PET-OMAD-S (machine-learned potential) run on GeO2 [P3121], external pressure of 6 GPa finished: cell volume per atom = 12 Å3/atom [experiment: GeO2 (P42/mnm) at ambient pressure: volume 9.26 Å³/atom (diffraction)]
MACE-MPA-0 (machine-learned potential) run on ordered Si0.25Ge0.75C [P-43m], (111) biaxial strain, ε = +1.5% finished: cell volume per atom = 12 Å3/atom
r2SCAN+rVV10 run on CaSe2 [I4/mmm], +3% uniaxial deformation along [001] finished: cell volume per atom = 27 Å3/atom
MACE-MPA-0 (machine-learned potential) run on ilmenite NaO3Sb [R-3] finished: cell volume per atom = 13 Å3/atom [experiment: volume 12.92 Å³/atom (diffraction)]
PBEsol run on Ag2Al4MoNb [Pmm2] finished: cell volume per atom = 16 Å3/atom
PET-OMat-S (machine-learned potential) run on MnTe [P63/mmc], external pressure of 2 GPa finished: cell volume per atom = 22 Å3/atom [experiment: MnTe (Fm-3m) at ambient pressure: volume 26.73 Å³/atom (diffraction)]
MACE-MPA-0+D3(BJ) (machine-learned potential) run on Cs2CdS2O6 [R-3m], at 3 GPa finished: cell volume per atom = 17 Å3/atom
r2SCAN run on ScTaO4 [P-4m2] finished: cell volume per atom = 11 Å3/atom
PBEsol+D3(BJ) run on ordered CdTe0.5Se0.5 [P-4m2] finished: cell volume per atom = 30 Å3/atom
PBEsol run on Pt2In [P63/mmc], at 20 GPa finished: cell volume per atom = 15 Å3/atom
MACE-MPA-0 (machine-learned potential) run on BGaNP [P3m1], external pressure of 15 GPa finished: cell volume per atom = 11 Å3/atom
SevenNet-0 (machine-learned potential) run on AlEuP2Zn [P21/m] finished: cell volume per atom = 20 Å3/atom
PET-MAD-S 1.6 (machine-learned potential) run on BaSe2Zn [P3m1] finished: cell volume per atom = 34 Å3/atom
PBEsol run on Pt3Fe5 [P4mm], at 12 GPa finished: cell volume per atom = 12 Å3/atom
GFN1-xTB (tight binding) run on ordered Ge0.25Si0.75 [R3m] finished: cell volume per atom = 23 Å3/atom
GFN1-xTB (tight binding) run on 2H-CSi, -1% uniaxial deformation along [0001] finished: cell volume per atom = 11 Å3/atom [experiment: unstrained CSi (P63mc): volume 10.34 Å³/atom (diffraction)]
MACE-MPA-0 (machine-learned potential) run on ScGaZnO4 [R3m] finished: cell volume per atom = 12 Å3/atom
ADP (force field) run on Cu [I4/mmm], external pressure of 9 GPa finished: cell volume per atom = 11 Å3/atom [experiment: Cu (Fm-3m) at ambient pressure: volume 11.49 Å³/atom (180 K, diffraction)]
r2SCAN run on HfN2W [P-6m2] finished: cell volume per atom = 11 Å3/atom
MACE-MPA-0 (machine-learned potential) run on Cu3Zn2O5 [R-3m] finished: cell volume per atom = 10 Å3/atom
PBEsol run on MgS [P63mc], external pressure of 12 GPa finished: cell volume per atom = 19 Å3/atom [experiment: MgS (Fm-3m) at ambient pressure: volume 17.61 Å³/atom (diffraction)]
PBE run on AgIn3 [P4/mmm] finished: cell volume per atom = 24 Å3/atom
GFN1-xTB (tight binding) run on Si7Sn5 [Cm], (001) biaxial strain, ε = -1% finished: cell volume per atom = 26 Å3/atom
LDA run on Ta3Nb2C5 [C2/m], -1% uniaxial strain along [010] finished: cell volume per atom = 11 Å3/atom
PBE run on AuAg [R-3m] finished: cell volume per atom = 18 Å3/atom
r2SCAN+SOC run on CsCl-type AlRu finished: cell volume per atom = 13 Å3/atom [experiment: volume 13.39 Å³/atom (diffraction)]
GFN1-xTB (tight binding) run on Al5As3P3Sb [Cm] finished: cell volume per atom = 20 Å3/atom
PET-OMat-S+D3(BJ) (machine-learned potential) run on AuBiCl4 [C2/m] finished: cell volume per atom = 29 Å3/atom
MACE-MPA-0 (machine-learned potential) run on defect stannite In2Se4Zn finished: cell volume per atom = 29 Å3/atom [experiment: In2Se4Zn (I-4): volume 26.60 Å³/atom (diffraction)]
PBEsol run on CdEuP2Zn [P3m1], (11-20) biaxial strain, ε = +3% finished: cell volume per atom = 21 Å3/atom
EAM (force field) run on Ag [Fm-3m] finished: cell volume per atom = 17 Å3/atom [experiment: volume 17.05 Å³/atom (293 K, diffraction)]
PBEsol run on spinel MgO4Rh2, (111) biaxial strain, ε = +1% finished: cell volume per atom = 11 Å3/atom [experiment: unstrained MgO4Rh2 (Fd-3m): volume 11.08 Å³/atom (diffraction)]